Calculated properties

ScSbSeTe2, neutral Se-on-Sb antisite in a sheet, 35-atom cell, from the pure elements
functional: GGA-PBE
remark: doubtful: it includes the strain energy of another functional's geometry
energy of formation: 0.84 eV

TaP4 (space group P4/mmm), (101) surface, 5.4 Å film
functional: AM05
surface energy: 0.82 J/m2

In2AlAs2Sb (space group P3m1, no. 156)
functional: PET-MAD-S 1.6+D3(BJ) (machine-learned potential)
polycrystalline shear modulus in the Voigt-Reuss-Hill approximation: 26.16 GPa
isotropic Young's modulus in the Voigt–Reuss–Hill (VRH) scheme: 68.09 GPa
single-crystal elastic constant C11: 93.80 GPa
single-crystal elastic constant C12: 39.01 GPa
single-crystal elastic constant C13: 34.75 GPa
single-crystal elastic constant C33: 110.1 GPa

In3GaP4 (space group R3m), neutral In vacancy (site 2 of 3), 32-atom cell
functional: GGA-PBEsol
remark: doubtful: the moment doesn't fit the electron count, so bands are partly filled on this k-mesh
net μ_spin per cell: 0.840 μB
maximum site-projected spin moment: 0.222 μB

cubic perovskite CsCdF3 (space group Pm-3m), Hg substituting for Cd, 1 in 8
functional: rSCAN
calculated largest Eg near the Fermi energy: 3.179 eV
calculated HOMO-LUMO gap: 3.179 eV

H2NiO2 (space group P-3m1), sheet, 1 layer
functional: HSE03
total magnetic moment per atom: 0.40 μB per atom

cesium hexafluorosilicate (space group Fm-3m, no. 225), Ge-on-Si substitution (GeSi), site fraction 1/4
functional: HSE06@PBE
calculated largest Eg near the Fermi energy: 8.965 eV
calculated HOMO-LUMO gap: 8.965 eV

FeB-type titanium monosilicide(010), slab thickness = 9.1 Å
functional: GGA-PBE
surface energy: 1.90 J/m2

PdPtTe2 (space group R3m, no. 160)
functional: DFT-LDA
density of states within about 0.2 eV of the Fermi energy: 0.496 states/eV per atom
average vF: 7.901 10⁵ m/s

InGaN2 (space group P3m1, no. 156), neutral missing In atom (VIn) (site 1 of 2), biaxially strained by +2.4% in the (0001) plane (ordered-cell indices), supercell of 32 atoms, chemical potentials of the pure elements
functional: SevenNet-0 (machine-learned potential)
energy of formation: 5.50 eV

3R graphite (carbon), two-dimensional (2D) nanosheet, 2 layers thick
functional: rev-vdW-DF2
nearest-neighbor distance averaged over all atoms: 1.423 Å
thickness excluding van der Waals radii: 3.358 Å
mean interlayer d-spacing: 3.357 Å

Li2MgBi (space group P4/mmm, no. 123)
functional: GGA-PBE
a-axis length: 3.096 Å
c-axis length: 4.439 Å
ρ: 4.822 g/cm3
nearest-neighbor distance averaged over all atoms: 3.096 Å
average distance from Bi to its 12 nearest neighbors: 3.111 Å
average distance from Mg to its 12 nearest neighbors: 3.111 Å

B2 NiMn(110), slab thickness = 6.1 Å
functional: GGA-PBEsol
density of states within about 0.2 eV of the Fermi energy: 0.772 states/eV per atom
electron spin polarization in an energy window around EF: -13.30 %
maximum site-projected spin moment: 3.669 μB

L12 Fe3Pt (space group Pm-3m, no. 221)
functional: GGA-PBEsol
a-axis length: 3.667 Å
ρ: 12.22 g/cm3
nearest-neighbor distance averaged over all atoms: 2.593 Å
minimum atomic pair distance r_min: 2.593 Å
experiment: a = 3.73 Å (L1_2 cubic)

CdHgS2(11-20) (space group R3m, no. 160), slab thickness = 4.2 Å
functional: r2SCAN+SOC
remark: doubtful: it includes the strain energy of another functional's geometry
surface energy: 0.28 J/m2

B20 MnSi (space group P213)
functional: GGA-PBE
volume per atom: 11.5 Å^3/atom
experiment: volume 11.82 Å³/atom (diffraction)

GeSi2C2Sn (space group P3m1, no. 156)
functional: PET-MAD-S 1.6 (machine-learned potential)
volume per atom: 15.5 Å^3/atom

Pt3S2Se4 (space group C2/m, no. 12), neutral S self-interstitial (S_i), relative to the pure elements, supercell of 27 atoms
functional: optB88-vdW
remark: doubtful: it includes the strain energy of another functional's geometry
energy of formation: 3.47 eV

wurtzite germanium carbide (space group P63mc, no. 186), neutral H interstitial (H_i), Ge-rich limit, 48-atom supercell
functional: PBE+D3(BJ)
remark: doubtful: it includes the strain energy of another functional's geometry
energy of formation: 2.79 eV

Si5Ge2Sn3 (space group R3m, no. 160)
functional: MACE-MPA-0 (machine-learned potential)
single-crystal elastic constant C44: 23.75 GPa
Hill-averaged Poisson ratio: 0.328
calculated Vickers hardness (empirical relation): 4.040 GPa

Ca2Be4As3P (space group P1, no. 1)
functional: MS2
calculated largest Eg near the Fermi energy: 0.957 eV
calculated HOMO-LUMO gap: 0.957 eV

MoSi2C3 (space group P3m1, no. 156), neutral missing C atom (VC) (site 2 of 6), relative to the pure elements, supercell of 48 atoms
functional: PET-OMat-S (machine-learned potential)
energy of formation: 3.20 eV

Tl3Pb (space group P63/mmc), (0001) surface, 8.4 Å film
functional: DFT-LDA
nearest-neighbor distance averaged over all atoms: 3.297 Å
slab thickness between the outermost nuclei: 5.490 Å
minimum atomic pair distance r_min: 3.209 Å

CrGeTe2, (10-10)-oriented slab, about 11 Å thick, orientation given in the ordered crystal's axes, with selenium in place of the outermost tellurium
functional: GGA-PBEsol
calculated VBM–CBM gap: 0.00 eV

LaNiPt4 (space group Cmmm, no. 65)
functional: SevenNet-l3i5 (machine-learned potential)
polycrystalline shear modulus in the Voigt-Reuss-Hill approximation: 55.16 GPa
isotropic Young's modulus in the Voigt–Reuss–Hill (VRH) scheme: 148.7 GPa
highest phonon frequency at q = 0 for the cell used in the calculation: 248.7 cm^-1
energy of mixing ΔE_mix (reference states: LaNi5 and LaPt5, both in space group P6/mmm): -30.20 meV/atom
Hill-averaged Poisson ratio: 0.348
polycrystalline P-wave velocity: 3.984 km/s

MoSeTe (space group P21/m), sheet, 3 layers
functional: DFT-LDA
work function: 4.93 eV

HfZr2CN2 (space group P-3m1), neutral C vacancy, 24-atom cell, from the pure elements
functional: GGA-PBE
remark: doubtful: it includes the strain energy of another functional's geometry
energy of formation: 1.63 eV

BiSbI6 (space group P312)
functional: HSE06@PBE
calculated lowest direct bandgap: 2.503 eV

Cu (space group Fm-3m), (111) surface, 6.2 Å film
functional: GGA-PBE
work function: 4.72 eV
experiment: work function 4.9 eV (fcc, (111) face, STM local work function spectroscopy)

CSi5 (space group C2/m, no. 12)
functional: GGA-PBEsol
volume per atom: 16.4 Å^3/atom

GdPd2P2 (space group I4/mmm), (100) surface, 6.2 Å film
functional: r²SCAN
work function: 4.17 eV

BaMgSe2 (space group R-3m, no. 166), Bi-on-Se substitution (BiSe), site fraction 1/14
functional: AM05
remark: doubtful: it includes the strain energy of another functional's geometry
ΔE_sub: 3.28 eV